First-principles data

Task: estimate the DFT-HSE06 result for a sheet of rhombohedral CrCl3 (R-3) (1 layer).
Answer: electron affinity χ 4.46 eV

Task: estimate the DFT-r2SCAN result for La$_{2}$Zn$_{6}$Pb$_{3}$Si (P$\bar{6}$m2).
Answer: E$_{form}$ -0.06 eV atom⁻¹

Q: What does MACE-MPA-0 (machine-learned potential) give for the (11$\bar{2}$0) surface plane of InBP$_{2}$ (R3m) (5.4 Å film)?
A: The E$_{surf}$ is 0.11 J/m².

Task: estimate the TPSS result for a two-dimensional crystal of WMoSO$_{3}$ (remark: doubtful: it includes the strain energy of another functional's geometry).
Answer: mixing enthalpy ΔH$_{mix}$ with respect to WMoO$_{4}$ and WMoS$_{4}$ in the same 2D structure 32.45 meV atom⁻¹

Q: What does DFT-r2SCAN give for the (001) surface plane of η-AuSn$_{4}$ (Ccce) (13.1 Å film) (remark: doubtful: it includes the strain energy of another functional's geometry)?
A: The E$_{surf}$ is 0.49 J/m².

Task: estimate the DFT-PBE result for the (11$\bar{2}$0) surface plane of Sc$_{3}$InN$_{4}$ (R$\bar{3}$m) (4.9 Å film).
Answer: work function φ 3.97 eV

Task: estimate the DFT-r2SCAN result for the (100) surface plane of Mn$_{2}$RuPtP$_{2}$ (Pmn2$_{1}$) (3.6 Å film).
Answer: electronic DOS in a window of about ±0.2 eV centered on the Fermi energy 0.455 states/eV per atom, spin polarisation near the Fermi level 4.19 % and highest spin moment of any atom 3.937 μ_B

Q: What does DFT-r2SCAN give for a two-dimensional crystal of niobium diselenide (P6$_{3}$/mmc) (1 layer)?
A: The work function φ is 5.64 eV.
In experiments on NbSe2 (P63/mmc), the work function is 5.9 eV.